DFT results

We ran DFT (PBE) on N incorporated on the O sublattice in lithium bismuthate in R-3c (x_N = 16.7%) and found that its lattice parameter along the a axis is 5.502 Å, its unit-cell edge length c is 14.51 Å, its avg. dopant–NN distance (3 neighbors) is 2.175 Å and its relative change in volume per atom is 2.201 %.
Experimentally, unstrained CuAlO2 (P63/mmc) has a = 2.863, c = 11.314 Å. We ran DFT (PBE) on 2H-CuAlO2 in P63/mmc (under -2.4% of biaxial strain in the (0001) plane) and found that its lattice parameter along the a axis is 2.813 Å and its unit-cell edge length c is 11.48 Å.
When Zr incorporated on the Ti sublattice in Li5TiNAs2 in P4/mmm (1 out of 4) is calculated with DFT (PBEsol), the lattice parameter along the a axis is 5.518 Å, the unit-cell edge length c is 4.079 Å, the avg. dopant–NN distance (2 neighbors) is 2.124 Å and the relative change in volume per atom is 3.150 %.
Measurements on MgSb2O6 (P42/mnm) find a = 4.63, c = 9.21 Å (trirutile) and a density of 5.7 g/cm³ (bystromite, natural mineral). We ran r2SCAN meta-GGA on magnesium antimonate in P42/mnm and found that its lattice parameter along the a axis is 4.667 Å, its unit-cell edge length c is 9.265 Å, its volumetric mass density is 5.987 g/cm3, its mean distance to the closest neighbouring atom is 1.991 Å and its closest atom–atom distance is 1.980 Å.
When Ga2Al2N3As in Cm is calculated with DFT (PBE), the lattice parameter along the a axis is 12.51 Å, the length of lattice vector b is 3.379 Å and the unit-cell edge length c is 5.893 Å.
We ran DFT (PBEsol) on Zr incorporated on the Hf sublattice in HfCoSi in F-43m (1 out of 8) and found that its lattice parameter along the a axis is 5.725 Å, its avg. dopant–NN distance (4 neighbors) is 2.485 Å and its relative change in volume per atom is 0.169 %.
When Ba incorporated on the K sublattice in KCaCO3F in P-6m2 (1 out of 4) is calculated with DFT (PBE), the lattice parameter along the a axis is 5.188 Å, the unit-cell edge length c is 4.561 Å, the avg. dopant–NN distance (9 neighbors) is 2.781 Å and the relative change in volume per atom is 2.325 %.
We ran r2SCAN meta-GGA on P incorporated on the C sublattice in Ti3C2Si MAX phase (1 out of 16) and found that its lattice parameter along the a axis is 3.091 Å, its unit-cell edge length c is 17.74 Å, its avg. dopant–NN distance (6 neighbors) is 2.285 Å and its relative change in volume per atom is 1.900 %.
When LiSc in P4/mmm is calculated with DFT (PBEsol), the lattice parameter along the a axis is 2.955 Å, the unit-cell edge length c is 4.904 Å, the volumetric mass density is 2.012 g/cm3, the mean distance to the closest neighbouring atom is 2.955 Å and the closest atom–atom distance is 2.955 Å.
When Nb incorporated on the Zr sublattice in ZrTiN2 in P3m1 (1 out of 9) is calculated with DFT (PBEsol), the lattice parameter along the a axis is 3.035 Å, the unit-cell edge length c is 5.251 Å, the avg. dopant–NN distance (6 neighbors) is 2.192 Å and the relative change in volume per atom is -0.720 %.
When Ga incorporated on the Si sublattice in zinc-blende SiGe (1 out of 16) is calculated with DFT (PBE), the lattice parameter along the a axis is 5.606 Å, the avg. dopant–NN distance (4 neighbors) is 2.454 Å and the relative change in volume per atom is 0.476 %.
When BiSb3Se3Te3 in Pm is calculated with PBE+D3(BJ), the lattice parameter along the a axis is 7.226 Å, the length of lattice vector b is 4.177 Å, the unit-cell edge length c is 9.994 Å, the volumetric mass density is 6.768 g/cm3, the mean distance to the closest neighbouring atom is 2.930 Å and the β (conventional cell) is 103.8 deg.
When P incorporated on the S sublattice (site 2 of 2) in Cd3SSe2 in R3 (1 out of 4) is calculated with r2SCAN meta-GGA, the lattice parameter along the a axis is 7.387 Å, the unit-cell edge length c is 21.12 Å, the avg. dopant–NN distance (4 neighbors) is 2.513 Å and the relative change in volume per atom is -0.024 %.
We ran DFT (PBE) on Se incorporated on the P sublattice in wurtzite boron phosphide in P63mc (1 out of 18) and found that its lattice parameter along the a axis is 3.218 Å, its unit-cell edge length c is 5.301 Å, its avg. dopant–NN distance (4 neighbors) is 2.092 Å and its relative change in volume per atom is 1.009 %.
When NbWSi4 in C2/m is calculated with DFT (PBE), the lattice parameter along the a axis is 8.667 Å, the length of lattice vector b is 3.256 Å and the unit-cell edge length c is 6.517 Å.
We ran DFT (PBE) on P substituting for O (site 5 of 5) in TaNbO5 in Pm (1 in 20) and found that its lattice parameter along the a axis is 3.862 Å, its length of lattice vector b is 3.835 Å, its unit-cell edge length c is 6.936 Å, its avg. dopant–NN distance (2 neighbors) is 2.561 Å and its relative change in volume per atom is 1.987 %.
We ran DFT (PBE) on zirconium disilicide in Fddd and found that its lattice parameter along the a axis is 5.112 Å, its length of lattice vector b is 8.693 Å and its unit-cell edge length c is 8.990 Å.
We ran DFT (PBEsol) on Au on a lattice site in tantalum in Im-3m (1 out of 32) and found that its lattice parameter along the a axis is 3.277 Å, its avg. dopant–NN distance (8 neighbors) is 2.864 Å and its relative change in volume per atom is -0.264 %.
We ran DFT (PBEsol) on Al2PSb in P-4m2 and found that its lattice parameter along the a axis is 4.104 Å and its unit-cell edge length c is 5.817 Å.
We ran DFT (PBEsol) on NbCoPb in F-43m and found that its lattice parameter along the a axis is 5.977 Å, its volumetric mass density is 11.17 g/cm3, its mean distance to the closest neighbouring atom is 2.588 Å and its mean interatomic distance between lead and its 4 nearest neighbouring atoms is 2.588 Å.
When Mn incorporated on the Li sublattice in alpha-LiSiNO (1 out of 8) is calculated with DFT (PBEsol), the lattice parameter along the a axis is 5.214 Å, the length of lattice vector b is 6.370 Å, the unit-cell edge length c is 4.774 Å, the avg. dopant–NN distance (3 neighbors) is 2.092 Å and the relative change in volume per atom is 0.866 %.
We ran DFT (PBE) on Sc3InN4 in Fmmm and found that its lattice parameter along the a axis is 6.438 Å, its length of lattice vector b is 9.176 Å and its unit-cell edge length c is 12.92 Å.
We ran DFT (PBE) on Al incorporated on the Ge sublattice in TiGeSi in F222 (1 out of 12) and found that its lattice parameter along the a axis is 4.931 Å, its length of lattice vector b is 8.459 Å, its unit-cell edge length c is 8.722 Å, its avg. dopant–NN distance (10 neighbors) is 2.739 Å and its relative change in volume per atom is 0.086 %.
We ran DFT (PBEsol) on Ge2Sn in P-3m1 and found that its lattice parameter along the a axis is 4.223 Å, its unit-cell edge length c is 10.36 Å, its volumetric mass density is 5.478 g/cm3, its mean distance to the closest neighbouring atom is 2.513 Å and its minimum interatomic distance excluding H atoms is 2.464 Å.